First-principles data

Formula & Symmetry & System & experiment & Functional & Remark & Result \\
\hline
Co₄Zn & I4/m, #87 & at a pressure of 4 GPa & - & DFT-PBEsol & - & volume 10.6 Å³/atom \\
Zn2GaPN4 & I-4 & - & - & r2SCAN+D4 & - & volume 10.5 Å³/atom \\
TaWSe₂Te₂ & P3m1, #156 & -0.5% equibiaxial strain in (0001) & - & r2SCAN+rVV10 & - & lattice constant a 3.474 Å; lattice constant c 13.65 Å; density 9.057 g/cm³; mean distance to the nearest neighbour 2.627 Å; shortest distance from Se to its first shell of neighbours 2.559 Å; longest distance from Se to its first shell of neighbours 2.574 Å \\
YSc₆GaN₈ & Cmmm, #65 & - & - & DFT-HSE06 & - & volume 11.5 Å³/atom \\
ZnInGaSe3Te & P1 & - & - & SevenNet-l3i5 (machine-learned potential) & - & formation energy -0.56 eV/atom \\
ZrNb₃C₂P₂ & P3m1, #156 & lattice parameters set to TiNb₃C₂P₂ values & - & DFT-r2SCAN & without LO-TO splitting & highest zone-center phonon 638 cm-1 \\
NaHS & I4/m & -2.4% biaxial strain in the (001) plane & - & DFT-PBEsol & - & energy relative to the unstrained cell 3.548 meV/atom; mean in-plane stress, positive in tension -1.528 GPa \\
SrTa2O6 & C2/m & - & SrTa2O6 (Pnma): volume 13.12 Å³/atom (diffraction) & DFT (LDA) & - & volume 14.0 Å³/atom \\
CsBaSb & P4/nmm, #129 & - & - & DFT-PBEsol & - & bulk modulus 13 GPa \\
HgZnTe₂ & P4̄m2, #115 & - & - & MS2 & - & calculated smallest direct gap 0.244 eV \\
YSc₂AlO₆ & R3, #146 & - & - & DFT-r2SCAN & - & hole mass (harmonic mean over directions) 1.594 m_e; highest zone-centre vibration of the computed cell 666.4 cm⁻¹; energy of mixing from YSc3O6 and YAl3O6 in the R-3 structure 14.35 meV/atom \\
Pd₄Ag₃ & I4/mmm, #139 & lattice parameters set to Au₄Ag₃ values & - & DFT-PBEsol & without LO-TO splitting & highest zone-center phonon 167 cm-1 \\